First-principles data

At the GGA-PBE level, Pt3Th2Cl14 [C2/m, #12] shows a volume of 42 Å3/atom.
According to r2SCAN+rVV10, K2PbCuCl6 [P21/c, #14] has a volume of 26 Å3/atom.
According to r2SCAN meta-GGA, LiCo2O3 [Immm] has a volume of 9 Å3/atom.
At the r2SCAN+U level, Ca2MoCl6 [Imma, #74] shows a volume of 26 Å3/atom.
According to r2SCAN meta-GGA, NaFe(CN2)2 [Pnnm, #58] has a volume of 12 Å3/atom.
At the GGA-PBE level, chromium(III) telluride [P-31c, #163] shows a volume of 25 Å3/atom. Experiment gives it a volume of 24.27 Å³/atom (diffraction).
At the r2SCAN+rVV10 level, La2MoO6 [I-42m, #121] shows a volume of 16 Å3/atom. Experiment gives it a volume of 14.85 Å³/atom (diffraction).
According to r2SCAN+rVV10, KSr2YSe4 [Cmmm] has a volume of 29 Å3/atom.
At the r2SCAN meta-GGA level, Li7N2Cl [Cmcm, #63] shows a volume of 11 Å3/atom.
According to r2SCAN meta-GGA, Al2HfO4Cl2 [I4/mmm, #139] has a volume of 16 Å3/atom.
At the r2SCAN+rVV10 level, TmAgP2Se6 [P-31c, #163] shows a volume of 25 Å3/atom.
At the r2SCAN+U level, Sr4NiO5 [R-3m, #166] shows a volume of 15 Å3/atom.
According to r2SCAN+U, OsV2O6 [P42/mnm, #136] has a volume of 10 Å3/atom.
According to r2SCAN meta-GGA, ScFe4B8 [Immm, #71] has a volume of 8 Å3/atom.
According to GGA-PBE, ScMn3FeIr5 [I41md, #109] has a volume of 14 Å3/atom.
According to r2SCAN+rVV10, lanthanum oxyselenide [I4/mmm, #139] has a volume of 20 Å3/atom. As measured, La2O2Se (P-3m1) has a volume of 20.44 Å³/atom (diffraction).
At the GGA-PBE level, U2W3Si4 [P21/c, #14] shows a volume of 17 Å3/atom.
According to GGA-PBE, Gd4MnFeCl2 [P3m1] has a volume of 27 Å3/atom.
At the HSE06 hybrid DFT level, mercury tungstate [I41/a, #88] shows a volume of 13 Å3/atom. When HgWO4 (C2/c) is measured, the volume is 13.47 Å³/atom (295 K, diffraction).
According to r2SCAN+rVV10, NaRu2As2 [I4/mmm, #139] has a volume of 18 Å3/atom.
At the GGA-PBE level, calcium metatantalate [C2/c, #15] shows a volume of 13 Å3/atom. When CaTa2O6 (Pnma) is measured, the volume is 12.41 Å³/atom (diffraction).
At the r2SCAN+rVV10 level, Cu3PSeS3 [Pmn21] shows a volume of 18 Å3/atom.
At the r2SCAN meta-GGA level, Gd3Ag2Al7 [R-3m, #166] shows a volume of 20 Å3/atom. As measured, Gd3Ag2Al7 (R-3m) has a volume of 19.67 Å³/atom (diffraction).
According to GGA-PBE, Hf2MnRh [Fm-3m] has a volume of 17 Å3/atom.
At the r2SCAN meta-GGA level, rhodium diantimonide [Pa-3, #205] shows a volume of 22 Å3/atom. Experimentally, RhSb2 (P21/c) has a volume of 21.58 Å³/atom (diffraction).
According to HSEsol, indium(I) bromide [Pm-3m, #221] has a volume of 30 Å3/atom. As measured, InBr (Cmcm) has a volume of 32.67 Å³/atom (diffraction).
According to r2SCAN+U, K3Co2O5 [P1] has a volume of 17 Å3/atom.
According to HSE06 hybrid DFT, potassium aluminum sulfate [R-3, #148] has a volume of 13 Å3/atom. In the lab, KAl(SO4)2 (P321) shows a volume of 12.72 Å³/atom (diffraction).
At the r2SCAN+rVV10 level, 3R-AgScO2 shows a volume of 14 Å3/atom.
According to HSE06 hybrid DFT, Ag2Hf3O7 [P63, #173] has a volume of 13 Å3/atom.
According to r2SCAN meta-GGA, MnPdBe2 [Fm-3m] has a volume of 11 Å3/atom.
At the r2SCAN+D4 level, GeS2Br6F6 [Pa-3] shows a volume of 28 Å3/atom.